crystal  space group  system  method  remark  refractive index  birefringence δ  measured
bixbyite Sc2O3  -  -  DFT-LDA  of the electrons alone, at long wavelengths  2.16  0.000  refractive index 1.96 (polycrystal, at 1060 nm)
corundum-type Mg4Ta2O9  -  r2SCAN-optimized structure  r2SCAN with independent particles and HSE06's gap, at 589 nm  -  1.92  0.0615  -
rutile TiO2  P42/mnm  -  B3LYP  of the electrons alone, at long wavelengths  2.50  0.239  refractive index 2.9 (rutile, larger of the two principal indices), size of the birefringence 0.287 (rutile, at 589 nm)
Ba2GdNbO6  I4/m  -  PBE+D3  of the electrons alone, at long wavelengths  2.23  0.0251  -